r2SCAN run on B2 LiMg (Pm-3m) finished: compression modulus = 27 GPa
GFN1-xTB (tight binding) run on monoclinic ordered In0.6Al0.2Ga0.2N (Cm) finished: compression modulus = 84 GPa
PBE+D3(BJ) run on α-arsenic finished: compression modulus = 59 GPa [experimental value: bulk modulus 41.2 GPa (single crystal, single-crystal X-ray diffraction in helium at room temperature)]
PET-MAD-S 1.6 (machine-learned potential) run on cubic Zn3SnTe4 (Pm-3m) finished: compression modulus = 55 GPa
PET-OMat-S+D3(BJ) (machine-learned potential) run on K2S (Fm-3m) finished: compression modulus = 21 GPa
EAM (force field) run on cubic Fe3Cu (Pm-3m) finished: compression modulus = 111 GPa
PBE run on tetragonal ordered ZnSi0.5Ge0.5P2 (I-4) finished: compression modulus = 83 GPa
PET-OMat-S (machine-learned potential) run on monoclinic Fe3NiSbAs7 (Pm) finished: compression modulus = 121 GPa
MACE-MPA-0 (machine-learned potential) run on Fe2GeSi (P21) finished: compression modulus = 155 GPa
CHGNet 0.3.0 (machine-learned potential) run on tetragonal ordered Si0.5Ge0.5C (P-4m2) finished: compression modulus = 148 GPa
PET-OMat-S+D3(BJ) (machine-learned potential) run on monoclinic BiSb3Se2Te4 (Cm) finished: compression modulus = 27 GPa
SevenNet-0+D3(BJ) (machine-learned potential) run on monoclinic Sb2AsPO8 (Pm) finished: compression modulus = 35 GPa
PBE run on orthorhombic CoAuSi2 (Pmc21) finished: compression modulus = 148 GPa
SevenNet-l3i5 (machine-learned potential) run on triclinic La9Pd2Pt4 (P1) finished: compression modulus = 50 GPa
PBEsol run on cubic ordered CuI0.25Cl0.75 (P-43m) finished: compression modulus = 57 GPa
PBEsol run on hexagonal KSn2AsBr2 (P-6m2) finished: compression modulus = 32 GPa
PET-MAD-S 1.6 (machine-learned potential) run on rhombohedral TiSiC2 (R3m) finished: compression modulus = 181 GPa
PET-OMat-S (machine-learned potential) run on monoclinic ordered Zn0.5Hg0.5S (Cm) finished: compression modulus = 58 GPa
r2SCAN run on Sr4H3F5 (P-43m) finished: compression modulus = 60 GPa
LDA run on CuAu-type copper indium selenide finished: compression modulus = 69 GPa [experimental value: CuInSe2 (I-42d): bulk modulus 75 GPa]
SevenNet-0 (machine-learned potential) run on Co2PdNi (Pmmm) finished: compression modulus = 208 GPa
SevenNet-l3i5 (machine-learned potential) run on In2Ga4As3P3 (Cm) finished: compression modulus = 60 GPa
PBEsol run on rhombohedral YLuSc2O6 (R3) finished: compression modulus = 137 GPa
PET-OMat-S (machine-learned potential) run on orthorhombic ZrSc5GaTe2 (Amm2) finished: compression modulus = 74 GPa
PET-OMat-S (machine-learned potential) run on rhombohedral Ge2SnN4 (R3m) finished: compression modulus = 186 GPa
r2SCAN run on orthorhombic ordered Sn0.25Si0.75 (Fmm2) finished: compression modulus = 72 GPa
PBE run on tetragonal Sc2PCl3 (P4/mmm) finished: compression modulus = 62 GPa
PET-OMAD-S (machine-learned potential) run on ScInGaAlSe6 (R3) finished: compression modulus = 70 GPa
PET-OMAD-S (machine-learned potential) run on monoclinic Ti3MoSi4 (Pm) finished: compression modulus = 159 GPa
MACE-MPA-0 (machine-learned potential) run on tetragonal TiWCr2C2 (P4mm) finished: compression modulus = 282 GPa
PET-OMAD-S (machine-learned potential) run on orthorhombic ordered PbS0.5Se0.5 (Pmn21) (remark: doubtful) finished: compression modulus = 50 GPa
MACE-MPA-0 (machine-learned potential) run on Co4NiSi10 (R-3m) finished: compression modulus = 188 GPa